First-principles data

We ran PBE on a (100)-oriented surface of Si₃CGe₂ (space group I-4m2) (slab thickness 3.7 Å, H-passivated) and found that its E_vac − E_CBM is 3.24 eV.
We ran PBEsol on a (11-20)-oriented surface of GaAlNP (space group P3m1) (slab thickness = 3.5 Å) and found that its E_vac − E_CBM is 3.22 eV.
When a two-dimensional crystal of ordered Sn₀.₅Ge₀.₅S₂ (space group P2/m) (2 ML) is calculated with PBE0@PBE, the E_vac − E_CBM is 5.06 eV.
When a (11-20)-oriented surface of ordered Cd₀.₅Hg₀.₅Te (space group P3m1) (slab thickness = 9.2 Å) is calculated with B3LYP+D4, the E_vac − E_CBM is 3.58 eV.
Experimentally, GeS (Pnma) has an electron affinity of 4.11 eV (photoemission ionisation energy minus band gap). We ran rev-vdW-DF2 on a two-dimensional crystal of orthorhombic germanium monosulfide (space group Pnma) (3 ML) and found that its E_vac − E_CBM is 3.76 eV.
We ran LAK on a (11-20)-oriented surface of delafossite silver indium oxide (space group R-3m) (slab thickness = 6.6 Å) and found that its E_vac − E_CBM is 4.40 eV.
When a two-dimensional crystal of SnPb₃O₄ (space group I4mm) (2 ML) is calculated with rVV10 (remark: doubtful), the E_vac − E_CBM is 2.26 eV.
When a (010)-oriented surface of orthorhombic magnesium silicon nitride (space group Pna2₁) (slab thickness = 6.5 Å) is calculated with PBEsol, the E_vac − E_CBM is 2.78 eV.
We ran PBEsol on the (001) surface of diamond cubic Si (space group Fd-3m) (16.3 Å film, hydrogen-capped) and found that its E_vac − E_CBM is 4.04 eV.
When a two-dimensional crystal of BiSbSTe₂ (space group R3m) (3 ML) is calculated with r²SCAN+rVV10 (remark: doubtful), the E_vac − E_CBM is 5.37 eV.
When a two-dimensional crystal of ordered W₀.₅Mo₀.₅S₀.₅Te₁.₅ (space group Cm) (layer number N = 1) is calculated with PBE+D3(BJ) (remark: doubtful), the E_vac − E_CBM is 3.99 eV.
When a (010)-oriented surface of Rb₄PdPtC₄ (space group C2/m) (slab thickness = 8.0 Å) is calculated with r²SCAN, the E_vac − E_CBM is 1.60 eV.
When a two-dimensional crystal of ordered W₀.₅Mo₀.₅SSe (space group Cm) (layer number N = 1) is calculated with PBE+D3(BJ), the E_vac − E_CBM is 3.90 eV.
Measurements on SiO2 (amorphous) find an electron affinity of 0.9 eV (298 K). When a (100)-oriented surface of rutile-type silicon dioxide (slab thickness = 10.6 Å) is calculated with PBE, the E_vac − E_CBM is 4.03 eV.
We ran SCAN on a (11-20)-oriented surface of ordered Cd₀.₅Hg₀.₅S₀.₅Se₀.₅ (space group R3m) (slab thickness = 8.5 Å) and found that its E_vac − E_CBM is 4.55 eV.
When a (11-20)-oriented surface of 2H-silicon carbide (space group P6₃mc) (slab thickness 9.2 Å, H-passivated) is calculated with PBE, the E_vac − E_CBM is 2.25 eV.